Calculated properties

Task: estimate the DFT (r2SCAN) result for NbVFeAl5 (#107) (remark: the magnetic order is undecided).
Answer: largest local moment 2.54 μB, magnetic polarization J 0.30 T, absolute DOS spin polarization at EF 25 % and min(E_non-FM) − EFM 1 meV per magnetic atom

Q: What does DFT (r2SCAN) give for Ni6AlSi (#123)?
A: The largest local moment is 0.26 μB, the magnetic polarization J is 0.17 T, the absolute DOS spin polarization at EF is 72 % and the min(E_non-FM) − EFM is 12 meV per magnetic atom.

Q: What does r2SCAN+U give for nickel(II) oxide (#194)?
A: The largest local moment is 1.65 μB, the magnetic polarization J is 0.00 T and the min(E_non-FM) − EFM is -86.5 meV per magnetic atom.
In experiments on NiO (Fm-3m), the ordered moment is 1.94 μB (for Ni, at 2 K, by neutron diffraction, on a powder).

Q: What does DFT (r2SCAN) give for Sr2Cu3Co2N3 (#7)?
A: The largest local moment is 1.68 μB, the magnetic polarization J is 0.01 T, the absolute DOS spin polarization at EF is 19 % and the min(E_non-FM) − EFM is -105 meV per magnetic atom.

Q: What does r2SCAN+rVV10 give for Fe2SiO3Se (#57)?
A: The largest local moment is 3.19 μB, the magnetic polarization J is 0.00 T and the min(E_non-FM) − EFM is -107 meV per magnetic atom.

Q: What does DFT (r2SCAN) give for Mn3Pd (#194)?
A: The largest local moment is 4.08 μB, the magnetic polarization J is 0.69 T, the absolute DOS spin polarization at EF is 32 % and the min(E_non-FM) − EFM is -184 meV per magnetic atom.

Task: estimate the DFT (r2SCAN) result for KBaRuH6 (I-4m2) (remark: the magnetic order is undecided).
Answer: largest local moment 0.50 μB, magnetic polarization J 0.09 T and min(E_non-FM) − EFM 0.0 meV per magnetic atom

Task: estimate the DFT (r2SCAN) result for Sc2IrO5 (#2) (remark: the magnetic order is undecided).
Answer: largest local moment 0.45 μB, magnetic polarization J 0.12 T, absolute DOS spin polarization at EF 100 % and min(E_non-FM) − EFM 0.0 meV per magnetic atom